- C₁₀H₈Br₂N₂Pd (space group #15): r2SCAN+rVV10 volume 11.5 Å³/atom [measured: volume 11.84 Å³/atom (150 K, diffraction)]
- Ga₆Mg₅ (space group #65): r²SCAN volume 19.7 Å³/atom
- BaCu3Rh4O12 (space group Im-3): r2SCAN+U volume 10.6 Å³/atom
- Cs₂KCmF₆ (space group #2): r²SCAN volume 22.0 Å³/atom
- La₂NaS₃ (space group #71): r2SCAN+rVV10 volume 24.9 Å³/atom
- ordered RuSn₀.₅Si₀.₅ (space group #123): r²SCAN volume 14.5 Å³/atom
- Cr₂Ba₃O₆ (space group #167): r2SCAN+U volume 14.8 Å³/atom
- ZnTaZr₂ (space group #47): r²SCAN volume 19.5 Å³/atom
- Ag₂IrLa₃ (space group #65): r²SCAN volume 25.9 Å³/atom
- V₂CrTl₂Se₆ (space group #12): r²SCAN volume 24.4 Å³/atom
- TlBa2PuF8 (space group I-4m2): r²SCAN volume 18.8 Å³/atom
- Mo₂WTe₂S₄ (space group #156): r2SCAN+rVV10 volume 20.9 Å³/atom
- PdNiSe₄ (space group #10): r2SCAN+rVV10 volume 19.0 Å³/atom
- Fe4NiPt3 (space group C2/m): r²SCAN volume 13.3 Å³/atom
- SrZn3Al (space group I4mm): r²SCAN volume 20.6 Å³/atom
- SnAl₂Y₂ (space group #65): r²SCAN volume 23.0 Å³/atom
- InTl₂P₂S₇ (space group #12): r2SCAN+rVV10 volume 24.8 Å³/atom
- Pd₇YGe₂ (space group #139): r²SCAN volume 16.7 Å³/atom
- CuNiCsH₆ (space group #149): r²SCAN volume 12.1 Å³/atom
- In₃La₂ (space group #127): r²SCAN volume 30.3 Å³/atom
- Tl3Bi(PO4)2 (space group P-3m1): r²SCAN volume 16.7 Å³/atom
- ZnSc₂YO (space group #123): r²SCAN volume 17.9 Å³/atom
- Ga₅PdY₃ (space group #189): r²SCAN volume 19.7 Å³/atom
- La₆SiSb₂S₃ (space group #12): r2SCAN+rVV10 volume 29.3 Å³/atom
- CuPd₉Fe₂ (space group #123): r²SCAN volume 14.3 Å³/atom
- CuFeHf₄ (space group #123): r²SCAN volume 18.1 Å³/atom
- Ga₈CoZr₂ (space group #123): r²SCAN volume 16.3 Å³/atom
- Ga₄AgY₅ (space group #123): r²SCAN volume 22.9 Å³/atom
- ZrBa₂S₄ (space group #11): r2SCAN+rVV10 volume 30.0 Å³/atom
- Eu3Rh4Al12 (space group P63/mmc): r²SCAN volume 17.1 Å³/atom [measured: volume 17.26 Å³/atom (293 K, diffraction)]
- InCo₄Ti (space group #216): r²SCAN volume 13.2 Å³/atom
- Ru₄FeSr₁₀O₂₀ (space group #87): r2SCAN+U volume 13.7 Å³/atom